At the GGA-PBEsol level, intermetallic NiAgCu₅(112̄0) surface (R3m) (3.9 Å thick film) shows a surface formation energy of 1.8 J/m^2.
According to HSEsol, a sheet of Zr2S3Se (Pmn21) (1 layer) has an E_vac − E_VBM of 6.7 eV. In experiments on ZrS1.5Se0.5 (alloy, P-3m1), the ionisation energy is 6.74 eV ((001) face, photoemission threshold).
According to GGA-PBEsol, Bi₅As₃Te₆ (Pm) has a volume per atom of 31 Å3/atom.
At the PET-MAD-S 1.6 (machine-learned potential) level, cesium silver gold telluride (Cs₂AgAuTe₂) (P6̄m2) shows a modulus of rigidity (Hill average) of 13.98 GPa, a Hill-averaged Young's modulus of 35.46 GPa, a c11 of 62.25 GPa, a c12 of 28.05 GPa, a c13 of 14.10 GPa and a c33 of 24.50 GPa.
According to r²SCAN+D3(BJ)-ATM, antiperovskite Sr₃GeO(100) surface (Pnma) (14.2 Å thick film) has a surface formation energy of 0.7 J/m^2.
According to r²SCAN, intermetallic Ru₂Ni(001) surface (Cmcm) (4.2 Å thick film) has a density of states N(E) averaged over approximately E_F ± 0.2 eV of 1.365 states/eV per atom.
At the r²SCAN level, intermetallic Nb₄Ru₅Ni(100) surface (C2/m) (13.4 Å thick film) shows a density of states N(E) averaged over approximately E_F ± 0.2 eV of 0.699 states/eV per atom.
According to TM, intermetallic RhPd(0001) surface (P3̄m1) (8.9 Å thick film) has a WF of 5.1 eV.
According to r²SCAN, magnesium molybdenum silicide (MgMo₂Si₂) (P4/mbm) has a volume per atom of 15 Å3/atom.
At the GGA-PBEsol level, cesium potassium iodide (CsK₂I₃) (I4/mmm) shows a modulus of rigidity (Hill average) of 5.18 GPa, a Hill-averaged Young's modulus of 13.45 GPa, a c11 of 17.61 GPa, a c12 of 12.40 GPa, a c13 of 3.11 GPa and a c33 of 27.13 GPa.
According to PBEsol+DMFT, the (001) surface plane of ruthenium indium oxide (RuInO₄) (P2/c) (7.8 Å thick film) (remark: not the ground state) has a computed electronic band gap of 0.0 eV.
At the r²SCAN+SOC level, the (010) surface plane of iridium silicide (IrSi) (P2₁/c) (15.9 Å thick film) (remark: doubtful: it includes the strain energy of another functional's geometry) shows a surface formation energy of 2.2 J/m^2.